Computed values

| crystal | symmetry | case | theory | mean atomic volume [Å3/atom] | measured |
|---|---|---|---|---|---|
| Al5InAs3P3 | P1, #1 | +2.4% [100] uniaxial strain | GFN1-xTB (tight binding) | 22.4 | - |
| Ge3Si | R3m | -3% biaxial strain in the (10-10) plane | r2SCAN | 21.2 | - |
| hcp Ir | P63/mmc, #194 | (0001) in-plane biaxial strain of -1% | PBEsol | 14.0 | unstrained Ir (Fm-3m): volume 14.15 Å³/atom (diffraction) |
| In3GaAl2Sb6 | Cm | - | SevenNet-l3i5+D3(BJ) (machine-learned potential) | 31.8 | - |
| PtTiN2 | R-3m | - | PBE | 10.7 | - |
| ordered Zn0.5Cd0.5Se0.75Te0.25 | P3m1, #156 | - | SevenNet-0 (machine-learned potential) | 28.2 | - |
| 211 MAX phase Zr2AlC | - | (0001) in-plane biaxial strain of -1% | MACE-MPA-0 (machine-learned potential) | 17.0 | - |
| ordered SnBr0.5I1.5 | P3m1, #156 | - | PBE+D3(BJ) | 38.7 | - |
| Al4HfZrC5 | R3m | +1.5% uniaxial strain along [11-20] | PBE | 12.1 | - |
| HfZrNbN3 | P3m1 | +0.8% biaxial strain in the (0001) plane | r2SCAN | 11.5 | - |
| SrPbGe2O6 | P4/mmm, #123 | - | MACE-MPA-0 (machine-learned potential) | 11.7 | - |
| TiNi2Au | Fm-3m, #225 | - | PBE | 13.7 | - |
| TaNb2CN2 | Imm2 | -3% biaxial strain in the (001) plane | MACE-MPA-0 (machine-learned potential) | 11.0 | - |
| ordered CuIn0.5Ga0.5Se2 | I-4, #82 | (001) in-plane biaxial strain of +3% | CHGNet 0.3.0 (machine-learned potential) | 24.0 | - |
| AgCrTe2 | R3m, #160 | - | LDA | 24.7 | - |
| wurtzite BP | - | - | PET-OMAD-S (machine-learned potential) | 11.6 | BP (F-43m): volume 11.77 Å³/atom (diffraction) |